compound & space group & system & method & remark & result & observed \\
\hline
SnZnAg2STe3 & #8 & - & DFT (r2SCAN) & doubtful: so small a gap may close between the k-points & optical absorption threshold at 10 per micron 1.486 eV; R at 589 nm 26.54 %; index of refraction at 589 nm 2.951; optical constant k at λ = 589 nm 0.676; index of refraction at 193 nm 1.673; optical constant k at λ = 193 nm 2.046 & - \\
BN & P$\bar{6}$m2, No. 187 & ε_[1$\bar{1}$00] = +1%, uniaxial & hybrid DFT (HSE06) & doubtful & harmonic mean of the directional hole effective masses 1.262 m0 & - \\
Ba3Ga4Ge2 & C2/m & - & DFT (PBEsol) & - & electronic DOS in a window of about ±0.2 eV centered on the Fermi energy 0.456 states/eV per atom & - \\
Sr$_4$In$_3$Al & Pmm2, No. 25 & +3.6% [100]/[001] shear strain & MACE-MPA-0 (machine-learned potential) & - & strain energy 1.420 meV/atom; τ 0.362 GPa & - \\
TiAlMo$_5$ & Fmm2, No. 42 & P = 6 GPa & hybrid DFT (HSE06) & - & theoretical band gap 0.00 eV & - \\
Sr$_3$Ge$_2$O$_7$ & I4/mmm, No. 139 & - & rigid-ion Morse (force field) & - & atomic volume 12.4 Å³/atom & - \\
rhombohedral Bi & R$\bar{3}$m, No. 166 & - & rev-vdW-DF2 & - & theoretical band gap 0.00 eV & smallest direct gap 0.01 eV (0 K, L-point gap of a semimetal, indirect band overlap) \\
C$_2$H$_{12}$F$_6$N$_6$Ti & C2/m, No. 12 & -1.2% isotropic strain within the (001) plane & HSE06+D3 & - & maximum distance from Ti to its first-shell neighbors 1.869 angstrom; (001) out-of-plane strain 1.801 % & - \\
Cu$_{10}$AlIn & P$\bar{6}$2m, No. 189 & -2% isotropic strain within the (0001) plane & DFT (r2SCAN) & - & lattice parameter along the a axis 4.419 angstrom; length of lattice vector c 8.610 angstrom; density ρ 8.864 g cm⁻³; nearest-neighbor distance averaged over all atoms 2.535 angstrom; min. Cu–1NN distance 2.522 angstrom; maximum distance from Cu to its first-shell neighbors 2.683 angstrom & - \\
SbBN$_2$ & P2$_1$/m, No. 11 & - & rev-vdW-DF2 & - & formation enthalpy 0.37 eV atom⁻¹ & - \\
GeS$_2$ & I$\bar{4}$2d, No. 122 & - & HSE06+BSE & - & binding energy of the lowest zero-momentum exciton 0.587 eV; lowest bright exciton energy 3.329 eV; n at 589 nm including e–h interaction 2.561 & GeS2 (amorphous): refractive index 2.2 (at 589 nm) \\
Pt$_4$NiCu$_5$ & C2/m, No. 12 & - & SevenNet-l3i5 (machine-learned potential) & - & atomic volume 13.3 Å³/atom & - \\
Mg2TeCl2 & P-3m1 & - & r2SCAN+D3(BJ) & - & harmonic mean of the directional hole effective masses 0.382 m0; G$_H$ 18.68 GPa; VRH Young's modulus 46.52 GPa; single-crystal elastic constant C11 82.72 GPa; single-crystal elastic constant C12 22.94 GPa & - \\
AgC$_2$N$_3$ & Cmcm, No. 63 & ε_[001] = -1%, uniaxial & DFT (r2SCAN) & - & electron effective mass 0.45 m0 & - \\
TiAg$_6$Al & Pmm2, No. 25 & - & PET-OMat-S (machine-learned potential) & without LO-TO splitting & highest Γ-point phonon frequency 200 cm-1 & - \\
SnSSe & Ima2, No. 46 & Ima2 ordered phase, 57% dissimilar pairs & RPA@r2SCAN & - & energy measured from that of the Ima2 ordering with an unlike-pair fraction of 71% -3.677 meV/atom & - \\
ZrSiS & P4/nmm & -2% biaxial strain in the (110) plane & DFT (PBEsol) & - & atomic volume 16.1 Å³/atom & unstrained ZrSiS (P4/nmm): volume 16.95 Å³/atom (diffraction) \\
Co$_6$Ag & C2/m, No. 12 & - & EAM (force field) & - & G$_H$ 44.38 GPa; VRH Young's modulus 121.9 GPa; ν (Hill average) 0.374; longitudinal sound speed in the polycrystalline material 4.942 km/s; isotropic aggregate V$_S$ 2.219 km/s; Debye temperature Θ$_D$ from the average sound velocity 324.2 K & - \\
Ca$_2$CuO$_3$ & Immm, No. 71 & - & PBEsol+DMFT & - & largest lasting magnetic moment of any d shell in the paramagnetic regime 0.751 Bohr magnetons; largest unscreened (instantaneous) d-shell local moment 0.906 Bohr magnetons & - \\
Ba2LaRuO6 & R-3, no. 148 & - & optPBE-vdW & - & magnetic moment per atom 0.30 μB/atom & - \\
RbReO4 & I41/a & +1% biaxial strain in the (100) plane & PBEsol0 & - & theoretical band gap 6.44 eV & - \\
PbMgLa$_2$O$_5$ & Immm, No. 71 & lattice fixed to that of BaMgLa$_2$O$_5$ & TASK & - & harmonic mean of the directional hole effective masses 1.043 m0 & - \\
rock-salt CdTe & Fm-3m & +1.5% biaxial strain in the (111) plane, other dimensions held & optB88-vdW & - & electronic DOS in a window of about ±0.2 eV centered on the Fermi energy 0.523 states/eV per atom; average electron speed at the Fermi level 5.365 10⁵ m/s & - \\
Al$_2$Ga$_2$P$_3$As & P3m1, No. 156 & - & DFT (LDA) & - & theoretical minimum vertical band gap 1.308 eV & - \\
TaMn$_2$Ga & Fm$\bar{3}$m, No. 225 & - & r2SCAN+rVV10 & - & atomic volume 14.3 Å³/atom & - \\
LaInS$_2$ & R$\bar{3}$m, No. 166 & -3% isotropic strain within the (0001) plane & hybrid DFT (HSE06) & - & lattice parameter along the a axis 4.118 angstrom; length of lattice vector c 22.87 angstrom; density ρ 4.714 g cm⁻³; nearest-neighbor distance averaged over all atoms 2.963 angstrom; min. S–1NN distance 2.869 angstrom; maximum distance from S to its first-shell neighbors 3.243 angstrom & - \\
Al6Sb5As & Cm & - & SCAN & doubtful: it includes the strain energy of another functional's geometry & formation enthalpy -0.26 eV atom⁻¹ & - \\
CoNiPt$_2$ & P$\bar{6}$m2, No. 187 & - & DFT (r2SCAN) & doubtful: it includes the strain energy of another functional's geometry & formation enthalpy -0.05 eV atom⁻¹ & - \\
Mg$_3$Nb$_6$O$_{11}$ & P$\bar{3}$m1, No. 164 & +0.75% isotropic strain within the (10$\bar{1}$0) plane & GW (G₀W₀@r2SCAN) & - & theoretical band gap 1.12 eV & - \\
TaAu$_2$ & Cmmm, No. 65 & - & DFT (PBEsol) & - & electronic DOS in a window of about ±0.2 eV centered on the Fermi energy 0.998 states/eV per atom & - \\
Co$_3$AuSn$_6$ & R$\bar{3}$m, No. 166 & - & PET-OMat-S (machine-learned potential) & - & G$_H$ 35.28 GPa; VRH Young's modulus 93.91 GPa; single-crystal elastic constant C11 134.5 GPa; single-crystal elastic constant C12 68.10 GPa; single-crystal elastic constant C13 72.19 GPa; single-crystal elastic constant C33 139.5 GPa & - \\
SiSn & P3m1 & -0.75% biaxial strain in the (0001) plane & DFT (PBEsol) & - & atomic volume 26.6 Å³/atom & - \\